## Sn2Cr2S5 (space group Pnma, #62)
HSE06+D3 results
calculated electronic band gap: 1.10 eV

## CdSr2O3 (space group P-3m1, #164)
HSE results
calculated electronic band gap: 3.69 eV

## beta-MnO2 (space group P42/mnm, #136)
HSE results
calculated electronic band gap: 2.20 eV
experiment: band gap 0.26 eV (powder)

## TiAgO2 (space group P63/mmc, #194)
r2SCAN+U results
calculated electronic band gap: 0.00 eV

## ZrSiO4 (space group I41/amd, #141)
DD-r2SCANH with spin-orbit coupling results
calculated electronic band gap: 7.71 eV
experiment: band gap 7.1 eV (estimate from synchrotron-excited luminescence spectra)

## Cu2TbAg6K5F32 (space group C2, #5)
GW (G0W0 from r2SCAN) results
remark: 4f levels left out
calculated electronic band gap: 5.58 eV

## K6Os3Nb3O12(BO3)4 (space group C2/m)
HSE results
calculated electronic band gap: 1.89 eV

## SnRbSb (space group P63mc, #186)
HSE06 with spin-orbit coupling results
calculated electronic band gap: 0.44 eV

## MnCoNaRbSe3 (space group P-1, #2)
r²SCAN results
calculated electronic band gap: 0.00 eV

## BiLiS2 (space group P-3m1, #164)
HSE results
calculated electronic band gap: 1.49 eV

## MoFeF6 (space group R-3, #148)
r2SCAN+U results
calculated electronic band gap: 1.87 eV

## MnSrN2 (space group P21, #4)
HSE results
calculated electronic band gap: 0.70 eV

## B6C12N7 (space group R-3c, #167)
r2SCAN+rVV10 results
calculated electronic band gap: 0.61 eV

## VMoO5 (space group P4/n)
r²SCAN results
calculated electronic band gap: 1.28 eV
experiment: band gap 1.6 eV (photoacoustic spectroscopy)

## YOsO4 (space group P21/c)
HSE results
calculated electronic band gap: 2.14 eV

## SrCa2BiN3 (space group P4mm)
r²SCAN results
calculated electronic band gap: 0.00 eV

## Mg2BO4H (space group Pnma, #62)
HSE results
calculated electronic band gap: 6.49 eV

## SnMgPbCaTe4 (space group Pmmm, #47)
r2SCAN+rVV10 results
calculated electronic band gap: 0.00 eV

## cubic perovskite SrSiO3
r²SCAN results
calculated electronic band gap: 3.77 eV

## ordered TiGe0.25Si1.75 (space group P-1, #2)
r²SCAN results
calculated electronic band gap: 0.00 eV

## WRb4S5 (space group P21, #4)
r²SCAN results
calculated electronic band gap: 0.84 eV

## InZn2AgSe4 (space group P3m1, #156)
r2SCAN+rVV10 results
calculated electronic band gap: 0.78 eV

## Cu2PdSb2 (space group P21/m, #11)
GGA-PBEsol results
calculated electronic band gap: 0.00 eV

## Co3O2(TeO3) (space group P-1)
r2SCAN+U+rVV10 results
calculated electronic band gap: 1.91 eV

## Sr2S (space group P-3m1, #164), spin-paired calculation
r²SCAN results
calculated electronic band gap: 0.00 eV

## SnGd2O5 (space group Pnma, #62)
r2SCAN+rVV10 results
calculated electronic band gap: 3.25 eV

## V2NiO6 (space group P21/c, #14)
r²SCAN results
calculated electronic band gap: 1.54 eV

## PdNiBa2O5 (space group P21/c, #14)
r2SCAN+U results
calculated electronic band gap: 1.26 eV

## Ti3Li2NaH3F18 (space group P1, #1)
r²SCAN results
calculated electronic band gap: 5.03 eV

## AlCO4 (space group P-1)
r2SCAN+rVV10 results
calculated electronic band gap: 2.96 eV

## Ba2Sr2MnFeTaWO12 (space group P-4)
HSE results
calculated electronic band gap: 0.69 eV

## RuPoBr6 (space group P1, #1)
r2SCAN+rVV10 results
calculated electronic band gap: 0.28 eV